DFT results

GaAl2As2Sb in I-4m2; GGA-PBE; atomic volume: 25.8 Å³ per atom
AuAlGa in F4̄3m, no. 216; PET-OMAD-S (machine-learned potential); G_H: 19.71 GPa; Hill Young's modulus E_H: 55.28 GPa; maximum zone-centre phonon frequency ω_max of the modelled cell: 259.0 cm^-1; ΔH_mix relative to AuGa₂ (Fm3̄m) and AuAl₂ (Fm3̄m): 1.373 meV atom⁻¹; Hill-averaged Poisson ratio: 0.403; longitudinal wave speed c_L in a polycrystal: 3.683 km/s
fcc iridium, +3.6% shear, axes [001] and [110]; WC; average DOS within approximately ±0.2 eV of the Fermi level: 0.902 states/eV per atom; mean Fermi velocity ⟨v_F⟩: 7.909 10⁵ m/s; intraband plasma frequency ω_p (isotropic average): 10.77 eV; direction-averaged ρλ: 3.652 10⁻¹⁶ Ω m²; vs experiment: Ir (Fm-3m): product of resistivity and mean free path 3.8 10⁻¹⁶ Ω m² (film, 295 K, by Fuchs' model, Fuchs-Sondheimer fit of resistivity against thickness)
perovskite KMgF3 in Pm-3m; SCAN; computed band gap: 8.36 eV